DFT results

We ran SCAN on Pt2GaBi (Pmmn, No. 59) (-2% biaxial strain in the (001) plane) and found that its calculated E_gap is 0.00 eV. We ran PBE+D3(BJ) on AuBiSe2 (P3m1, No. 156) and found that its ρ_calc is 8.140 g cm⁻³, its mean nearest-neighbour (NN) spacing is 2.714 Å, its length of lattice vector c is 7.077 Å and its average distance from the Se site to its first coordination shell is 2.739 Å. When Pt2NiGe2 (Amm2, No. 38) (at 7.5 GPa) is calculated with DFT-PBEsol, the D(E) averaged from about 0.2 eV below to about 0.2 eV above EF is 0.399 states/eV per atom. We ran DFT-PBEsol on ordered Ge0.75Si0.25 (Cm, No. 8) (+1.5% biaxial strain in the (001) plane) (remark: doubtful: the gap is so narrow that the bands may be crossed or inverted) and found that its calculated Eg (direct) is 0.294 eV. When Ta2Nb2AsP3 (Cm, No. 8) (+2.4% biaxial strain in the (010) plane) is calculated with optB88-vdW, the D(E) averaged from about 0.2 eV below to about 0.2 eV above EF is 0.144 states/eV per atom, the energy difference ΔE with respect to the unstrained lattice is 17.69 meV per atom and the direction-averaged in-plane stress σip (positive for tension) is 6.963 GPa. When Mn4N (ε, Pm-3m) is measured, the formation enthalpy is -30.3 kcal/mol (298.15 K, combustion calorimetry). We ran DFT-PBE on Mn4N (tetramanganese nitride) (P-43m, No. 215) (remark: doubtful: it includes the strain energy of another functional's geometry) and found that its ΔEf is 0.26 eV/atom. When ordered InSe0.25S0.75 (P-3m1, No. 164) (-1% biaxial strain in the (0001) plane) is calculated with PBE+D3(BJ), the me* is 0.13 mₑ. When LaPtInSi2 (Pmm2, No. 25) (+1% uniaxial strain along [100]) is calculated with DFT-PBE, the longest Si–neighbour distance in the first coordination sphere is 2.722 Å and the mean strain normal to the load axis is -0.368 %. When ZnCu3O4 (P4mm, No. 99) is calculated with PBE+D3(BJ), the ρ_calc is 5.653 g cm⁻³, the mean nearest-neighbour (NN) spacing is 1.957 Å, the unit-cell parameter a is 3.857 Å, the length of lattice vector c is 6.319 Å and the mean distance between the copper site and the 4 closest atoms is 1.950 Å. When scheelite-type NaTcO4 (I41/a) is calculated with SevenNet-0 (machine-learned potential), the ΔEf is -1.64 eV/atom. We ran DFT-PBEsol on Ti4CrAlN2 (P-6m2, No. 187) (+0.5% uniaxial strain along [0001]) and found that its unit-cell parameter a is 2.932 Å, its length of lattice vector c is 13.49 Å, its ρ_calc is 4.937 g cm⁻³, its mean nearest-neighbour (NN) spacing is 2.237 Å, its shortest bond length from Cr to its first coordination sphere is 2.721 Å and its longest Cr–neighbour distance in the first coordination sphere is 2.932 Å. Experiment gives CdSe (zincblende, F-43m) at ambient pressure a zone-centre TO phonon of 169 cm⁻¹ (300 K). We ran DFT-PBE on cubic cadmium(II) selenide (F-43m, No. 216) (at 6 GPa) (remark: without LO-TO splitting) and found that its maximum zone-center phonon frequency (no LO-TO splitting) is 187 cm⁻¹. When ordered Si0.5Ge0.5 (Cm, No. 8) is calculated with DFT-PBE (remark: doubtful), the me* is 0.27 mₑ. When ordered Mg0.25Zn0.75O (P3m1, No. 156) (+2.4% biaxial strain in the (11-20) plane) is calculated with PET-OMat-S (machine-learned potential) (remark: without LO-TO splitting), the maximum zone-center phonon frequency (no LO-TO splitting) is 557 cm⁻¹. In the lab, CdTe (cubic, F-43m) shows a Debye temperature of 160 K. We ran DFT-r2SCAN on hexagonal cadmium(II) telluride and found that its elastic Debye temperature θD is 160.7 K. We ran DFT-PBEsol on PbCdTe2 (R-3m) and found that its V/N is 30.1 Å³ per atom. We ran DFT-r2SCAN on LaScTa2O8 (P2, No. 3) (remark: doubtful) and found that its me* is 2.55 mₑ. We ran DFT-PBEsol on In2GaSb3 (Imm2, No. 44) and found that its lowest q = 0 optical phonon frequency ν_opt (minus sign if imaginary) is 39.35 cm⁻¹. When Li3Cd (Fm-3m, No. 225) is calculated with DFT-PBE, the D(E) averaged from about 0.2 eV below to about 0.2 eV above EF is 0.441 states/eV per atom and the mean magnitude of the group velocity on the Fermi surface is 7.897 10⁵ m/s. We ran DFT-PBE on hcp Ru (P63/mmc) (-0.5% biaxial strain in the (0001) plane) and found that its D(E) averaged from about 0.2 eV below to about 0.2 eV above EF is 0.767 states/eV per atom and its mean magnitude of the group velocity on the Fermi surface is 7.101 10⁵ m/s. We ran SevenNet-0 (machine-learned potential) on VMo2N3 (P-6m2, No. 187) (remark: without LO-TO splitting) and found that its maximum zone-center phonon frequency (no LO-TO splitting) is 444 cm⁻¹. We ran DFT (LDA) on Ge2Si3C3Sn2 (R3m, No. 160) and found that its D(E) averaged from about 0.2 eV below to about 0.2 eV above EF is 0.157 states/eV per atom. When Ba4CaSn5O15 (P4/mmm, No. 123) is calculated with DFT (LDA), the ΔEf is -2.52 eV/atom. We ran DFT-PBE on tetragonal Mn2Sb (P4/nmm) (+3% uniaxial strain along [001]) (remark: doubtful) and found that its energy difference ΔE with respect to the unstrained lattice is 4.203 meV per atom. When 3R-MoSSe (R3m, No. 160) (-1% biaxial strain in the (0001) plane) is calculated with SevenNet-0+D3(BJ) (machine-learned potential), the V/N is 18.3 Å³ per atom. Experimentally, Ga2Se2Te (I41md) has a volume of 28.26 Å³/atom (diffraction). When Ga2Se2Te (R-3m, No. 166) is calculated with PBE+D3, the V/N is 24.3 Å³ per atom. Measurements on InSbO4 (tetragonal, P42/mnm) at ambient pressure find a density of 6.89 g/cm³ (calculated from lattice parameters). When InSbO4 (indium antimonate) (P-4m2, No. 115) (at 2 GPa) is calculated with DFT-PBEsol, the unit-cell parameter a is 3.541 Å, the length of lattice vector c is 5.394 Å, the ρ_calc is 7.378 g cm⁻³, the mean nearest-neighbour (NN) spacing is 2.055 Å and the mean distance between the antimony site and the 4 closest atoms is 2.011 Å. When KLaAl2Ge2 (Pmm2, No. 25) is calculated with PET-MAD-S 1.6 (machine-learned potential), the V/N is 25.1 Å³ per atom. We ran DFT (LDA) on ZnCNi3 (Pm-3m, No. 221) (on the lattice of MgCNi3) (remark: without LO-TO splitting) and found that its maximum zone-center phonon frequency (no LO-TO splitting) is 608 cm⁻¹. We ran PBE+D3(BJ) on Sn3MgO4 (Amm2, No. 38) (+1.6% biaxial strain in the (001) plane) (remark: without LO-TO splitting) and found that its maximum zone-center phonon frequency (no LO-TO splitting) is 543 cm⁻¹. We ran PET-MAD-S 1.6 (machine-learned potential) on LaC6 (Pm-3m, No. 221) and found that its V/N is 9.2 Å³ per atom. We ran DFT-PBE on SrCd2Sb2 (P-3m1, No. 164) and found that its ΔEf is -0.52 eV/atom.